{"formula": "tetragonal ordered AlP0.5Sb0.5", "sg": "P-4m2, tetragonal", "xc": "PBE0@PBE", "theoretical bandgap [eV]": 1.85}
{"formula": "fcc gold", "case": "-1.5% equibiaxial strain in (110)", "xc": "r2SCAN", "theoretical bandgap [eV]": 0.00, "experimental value": "unstrained Au (Fm-3m): band gap 0 eV (a metal, no gap)"}